First-principles data

crystal, space group, system, lab value, method, remark, result
PdNiPt8La2, P6/mmm, -, -, r2SCAN, -, volume 18.2 Å³/atom
BiSnK, P63mc, -, -, PBEsol, -, bulk modulus 21 GPa
ZnCa2Si, Fm-3m, -, -, PBEsol, -, formation energy -0.35 eV/atom
PdV4, Fmmm, -, -, MEAM (force field), without LO-TO splitting, highest zone-center phonon frequency 264 cm-1
Ga4In4Se7Te, P3m1, -, -, rev-vdW-DF2, -, volume 28.1 Å³/atom
CsCl-type InRh, Pm-3m, -1.5% biaxial strain in the (001) plane, -, WC, -, "density of states within about 0.2 eV of the Fermi level 0.403 states/eV per atom; mean Fermi velocity 5.231 10⁵ m/s; mean in-plane stress, positive in tension 0.660 GPa"
ScGaO3, R3m, -, -, SevenNet-l3i5+D3(BJ) (machine-learned potential), -, formation energy -2.51 eV/atom
Co3V, Pm-3m, -, -, SCAN, -, computed band gap 0.00 eV
Cd3Zn2Te5, Cm, -0.8% biaxial strain in the (100) plane, -, r2SCAN, -, "energy relative to the unstrained cell 1.094 meV/atom; mean in-plane stress, positive in tension -0.588 GPa"
In6P4SbAs, C222, -, -, PET-OMAD-S (machine-learned potential), -, bulk modulus 57 GPa
Ca3OTe2, P-3m1, -, -, SevenNet-0 (machine-learned potential), -, formation energy -1.85 eV/atom
Co2Si, Fm-3m, -, -, PBEsol, -, net magnetic moment 0.14 μB/atom
SnSc3N2, P63/mmc, at 6 GPa, -, PBEsol, -, density of states within about 0.4 eV of the Fermi level 0.236 states/eV per atom
CdZnCu4Si2S4Se4, P1, +0.5% uniaxial strain along [010], -, MACE-MPA-0 (machine-learned potential), -, "energy relative to the unstrained cell 0.104 meV/atom; uniaxial stress, positive in tension 0.323 GPa"
NbTi3C2N2, R3m, -3% uniaxial strain along [11-20], -, HSE06, -, computed band gap 0.00 eV
Ni2PdCuMn4, Cmmm, at 10 GPa, -, PBEsol, -, volume 10.8 Å³/atom
InAl5P2As4, P3m1, +2% uniaxial strain along [1-100], -, r2SCAN, -, mean electron effective mass 0.34 m_e
GaCdAgTe2Se, Cc, +3% biaxial strain in the (100) plane, -, PBEsol, -, volume 30.3 Å³/atom
chalcopyrite MgGeP2, -, -, -, SCAN, -, volume 21.9 Å³/atom
Ru2RhNi2Al5, R-3m, -, -, SevenNet-l3i5 (machine-learned potential), -, formation energy -0.81 eV/atom
In2PdLaSi, I4mm, -, -, PBEsol, -, computed band gap 0.00 eV
Ga3PdAgRhY3, P-6, -, -, CHGNet 0.3.0 (machine-learned potential), -, volume 20.5 Å³/atom
PbTlBr3, Pnma, -, -, N12-SX, -, computed smallest direct gap 3.664 eV
CuRu3, Pmm2, -, -, MACE-MPA-0 (machine-learned potential), -, shear modulus (Hill average) 113.1 GPa; Young's modulus (Hill average) 297.9 GPa; Poisson's ratio (Hill average) 0.317; longitudinal speed of sound in a polycrystal 6.086 km/s; transverse speed of sound in a polycrystal 3.153 km/s; elastic Debye temperature 442.6 K
InPt2Ca2, Immm, -, -, PBEsol, -, density of states within about 0.2 eV of the Fermi level 0.452 states/eV per atom; shear modulus (Hill average) 34.59 GPa; Young's modulus (Hill average) 91.26 GPa; Poisson's ratio (Hill average) 0.319; longitudinal speed of sound in a polycrystal 3.841 km/s; transverse speed of sound in a polycrystal 1.980 km/s
Ni12FeMn3, Im-3m, -, -, PBEsol, -, volume 10.8 Å³/atom
SnPbS2, Amm2, -, -, rSCAN, -, mean electron effective mass 0.22 m_e
ZnHg2MgTe4, R3m, -, -, PET-MAD-S 1.6 (machine-learned potential), -, lowest optical phonon at the zone centre (negative if imaginary) -31.48 cm⁻¹
AlB4N5, I-4m2, -0.5% biaxial strain in the (100) plane, -, r2SCAN, -, computed smallest direct gap 4.203 eV
bcc Ag, -, at 2.5 GPa, "Ag (phase not stated) at ambient pressure: band gap = 0 eV (a metal, no gap)", HSE06, -, computed band gap 0.00 eV
ZnCd3S4, R-3m, at 12 GPa, -, SCAN+rVV10, -, computed smallest direct gap 0.486 eV
BS, P-3m1, -, "BS (rhombohedral r-BS, R-3m): bulk modulus = 42.2 GPa (powder, 300 K, synchrotron X-ray diffraction in diamond anvil cell)", rev-vdW-DF2, -, bulk modulus 58 GPa